* hexagonal lanthanum manganese iron sulfide (La3MnFeS7) (P63), (10-10) face: r²SCAN ionization energy 4.79 eV
* monoclinic scandium rhodium phosphide (Sc3Rh7P4) (C2/m): r²SCAN+rVV10 energy of formation -1.16 eV/atom
* HgGeN2 (Pna21), (210) surface: r²SCAN surface energy 1.21 J/m2
* monoclinic Ba2SiTe4 (P21/m): HSE06 (remark: without LO-TO splitting) top optical phonon 372 cm-1
* Hf2SnC MAX phase: the Boltzmann equation for a metal (on r²SCAN's electron-phonon coupling, with PBEsol's spin-orbit correction) mean free path of electrons at 300 K in r2SCAN, with any correction for spin-orbit coupling 8.9 nm, phonon-limited resistivity at 300 K 17.07 μΩ cm, resistivity at 300 K of a square wire 8 nm wide in r2SCAN, with any correction for spin-orbit coupling 25.0 μΩ cm, Drude lifetime of the electrons at 300 K in r2SCAN, with any correction for spin-orbit coupling 11.2 fs, ratio of the highest to the lowest resistivity by direction in r2SCAN, with any correction for spin-orbit coupling 2.53, phonon-limited resistivity at 300 K along the best direction in r2SCAN, with any correction for spin-orbit coupling 13.63 μΩ cm
* monoclinic SiSeS (P21/c): Boltzmann equation in r²SCAN+rVV10 share of the lattice thermal conductivity that is tunnelling between modes at 300 K by the Boltzmann equation in r2SCAN 1.84 %, ratio of the best direction's lattice thermal conductivity to the worst's at 300 K by the Boltzmann equation in r2SCAN 5.38, lattice thermal conductivity in its worst direction at 300 K by the Boltzmann equation in r2SCAN 1.28 W/(m K), mean width of the phonons, as a share of their frequency, at 300 K by the Boltzmann equation in r2SCAN 0.80 %, mean lattice thermal conductivity in r2SCAN with dispersion forces at 300 K 3.93 W/(m K)
* tetragonal AgGaS2: HSE06 theoretical band gap 2.25 eV; vs expt.: band gap 2.73 eV (direct)
* rhombohedral Sr2PdGa intermetallic (R3m): Meep, on r²SCAN wire-grid extinction ratio at 365 nm 10.7 dB, wire-grid transmittance at 365 nm 55 %
* cubic copper vanadium sulfide (Cu3VS4) (P-43m): HSE06 volume 20.3 Å³/atom; vs expt.: volume 19.59 Å³/atom (diffraction)
* rhombohedral zirconium oxide (Zr3O) (R-3c), spin-orbit: if heavy: phonons alone in r²SCAN, at 300 K phonon-limited resistivity at 300 K in r2SCAN, with any correction for spin-orbit coupling 57.49 μΩ cm, mean free path of electrons at 300 K in r2SCAN, with any correction for spin-orbit coupling 6.2 nm
* Ga5As3Te3 (Pmm2), temperature: 300: HSE06 share of the heat-carrying phonons' scattering that is by four-phonon collisions at 300 K by the Boltzmann equation in HSE06 13.7 %, free path beyond which half of the heat is carried at 300 K by the Boltzmann equation in HSE06 33.5 nm
* trigonal zirconium niobium carbide (ZrNb2C3) (P-3m1): anisotropic Eliashberg theory in PBEsol superconducting temperature by anisotropic Eliashberg theory 5.5 K
* K2MgTe2 (Ibam): DD-RSH-CAM with spin-orbit coupling theoretical excess of the least direct gap over the band gap by DD-RSH-CAM 0.00 eV
* trigonal LaSnSbO6 (P312): an optimally tuned hybrid (PBE-based) tuned share of exact exchange at short range 25.6 %, spread of the Wannier function that it's tuned on 0.96 Å²
* trigonal magnesium bismuth antimonide (Mg3BiSb) (P3m1), (11-20) face: r²SCAN surface energy 0.56 J/m2
* tetragonal RbTl2Sn2 intermetallic (I4/mmm): Meep, on r²SCAN+rVV10 wire-grid extinction ratio at 248 nm 17.5 dB, wire-grid transmittance at 248 nm 46 %